First-principles data

PBEsol run on B2 CsBr, ε_biax = +2.4% in the (110) plane finished: atomic volume = 39.5 Å3/atom
PBEsol run on Al4PtTi3 [Pm, no. 6] finished: atomic volume = 15.3 Å3/atom
r²SCAN run on ordered Sn1.5Si1.5N4 [Pm, no. 6], ε_biax = +1.2% in the (010) plane finished: atomic volume = 13.5 Å3/atom
PBE run on WAs2 [C2/m] finished: atomic volume = 17.4 Å3/atom
EAM (force field) run on TiW4 [Fmmm], -1.6% biaxial strain in the (001) plane finished: atomic volume = 15.9 Å3/atom
PBE run on Co2VTiSi2 [Pmn21, no. 31], ε_biax = +0.75% in the (001) plane finished: atomic volume = 12.6 Å3/atom
optB88-vdW run on ordered Mg0.5Zn0.5Se [P3m1, no. 156] finished: atomic volume = 25.1 Å3/atom
PBEsol run on hexagonal close-packed Pt, ε_biax = +1.5% in the (0001) plane finished: atomic volume = 15.3 Å3/atom [experimental value: unstrained Pt (Fm-3m): volume = 15.08 Å³/atom (diffraction)]
PBE run on MnFePt6 [P4/mmm], +3% biaxial strain in the (001) plane finished: atomic volume = 15.4 Å3/atom
LDA run on Cu2SSe [P3m1], -1% biaxial strain in the (0001) plane finished: atomic volume = 17.3 Å3/atom
rev-vdW-DF2 run on β-SnSe finished: atomic volume = 26.8 Å3/atom [experimental value: SnSe (Fm-3m): volume = 27.27 Å³/atom (diffraction)]
LDA run on ZrSnO4 [P-3m1], -0.75% biaxial strain in the (0001) plane finished: atomic volume = 12.9 Å3/atom
PBE run on SnSi2O6 [C2, no. 5] finished: atomic volume = 14.9 Å3/atom
rev-vdW-DF2 run on GeSb2Te4 [R3m, no. 160] finished: atomic volume = 31.2 Å3/atom
PBE+D3(BJ) run on Ga2STe2 [R3m] finished: atomic volume = 23.6 Å3/atom
rev-vdW-DF2 run on GeC [P63/mmc], at 1.5 GPa finished: atomic volume = 15.4 Å3/atom
r²SCAN run on TiZnCO [R3m, no. 160] finished: atomic volume = 12.4 Å3/atom
WC run on ordered Ga1.5In0.5O3 [Cm, no. 8], P = 5 GPa finished: atomic volume = 11.2 Å3/atom
SevenNet-0 (machine-learned potential) run on Sb [Pm-3m, no. 221] finished: atomic volume = 30.0 Å3/atom [experimental value: volume = 31.55 Å³/atom (diffraction)]
PBEsol run on Ta3WSi2Ge2 [Pm, no. 6] finished: atomic volume = 15.8 Å3/atom
PBE run on Nb3Ti2N5 [R-3m, no. 166], ε_biax = -0.5% in the (11-20) plane finished: atomic volume = 10.3 Å3/atom
PBE run on SrPbSn2O6 [P4/mmm] finished: atomic volume = 13.9 Å3/atom
Stillinger-Weber (force field) run on wurtzite HgTe, wurtzite-type initial configuration finished: atomic volume = 33.7 Å3/atom [experimental value: HgTe (F-43m): volume = 34.01 Å³/atom (diffraction)]
PBEsol run on SnSiO4 [I41md] finished: atomic volume = 10.0 Å3/atom